Calculated properties

PBE+D3(BJ) predicts that a sheet of SiSSe has a computed band gap of 0.63 eV.
LDA predicts that TiNbCo₂Pt₂Al₂ in Pmmm, No. 47 (1/1 SL) (remark: doubtful: the average over energy may be far from the value at the Fermi level itself, and can even change the other way) has a density of states within about 0.4 eV of the Fermi level of 1.001 states/eV per atom.
r2SCAN+D3(BJ) gives WSeS in P-3m1 (2 + 2 superlattice) a hole mass (harmonic mean over directions) of 0.753 m_e and a highest zone-centre vibration of the computed cell of 427.4 cm⁻¹.
rev-vdW-DF2 gives a two-dimensional structure of PtTe (bilayer, 180° twist, Te on top of Pt) a work function of 4.84 eV.
PBEsol predicts that TiCrN₂ in P4/mmm, No. 123 (3/3 SL) (remark: not the ground state) has a net moment of 0.54 μB/atom.
LDA (VWN) gives Th₂Sn₃Bi₃ in R3̄m, No. 166 (1/1 SL) a density of states within about 0.4 eV of the Fermi level of 0.619 states/eV per atom.
LDA predicts that Na₂O in Pn3̄m, No. 224 has a volume of 19.7 Å³/atom. Experimentally, Na2O (Fm-3m) has a volume of 14.25 Å³/atom (diffraction).
r2SCAN predicts that TaNbCTe in Imm2 (remark: doubtful: the average over energy may be far from the value at the Fermi level itself, and can even change the other way) has a density of states within about 0.4 eV of the Fermi level of 0.324 states/eV per atom.
HSE06@PBE predicts that a sheet of In2SeS (two layers, turned 180°, Se over In) has a computed smallest direct gap of 1.944 eV.
PBE gives Sc₂GaAlO₆ in R3, No. 146 a density of 4.455 g/cm³, a mean distance to the nearest neighbour of 1.954 Å, a lattice constant a of 5.165 Å, a lattice constant c of 13.68 Å and a mean distance from Sc to its 6 nearest neighbours of 2.131 Å.
HSE06@PBE predicts that CsSnClIBr in Pmmm, No. 47 (1/1 SL) has a computed band gap of 1.95 eV.
PET-MAD-S 1.6 (machine-learned potential) predicts that PtPdTe₄ in P2/m, No. 10 has an energy of formation of -0.40 eV/atom.
LDA predicts that a two-dimensional structure of SnS₂ (bilayer, one layer rotated by 180°, S directly above S) has an electron affinity of 5.60 eV.
HSE06@PBE predicts that AgTaO₃ in Pm3̄m, No. 221 has a computed band gap of 3.36 eV.
PBE predicts that Fe₂Pt₄CuNi in P4/mmm, No. 123 (1/1 SL) (remark: not the ground state) has a volume of 13.9 Å³/atom.
PET-OMat-S (machine-learned potential) predicts that GeSi₂ in I4₁/amd, No. 141 has a bulk modulus of 76 GPa.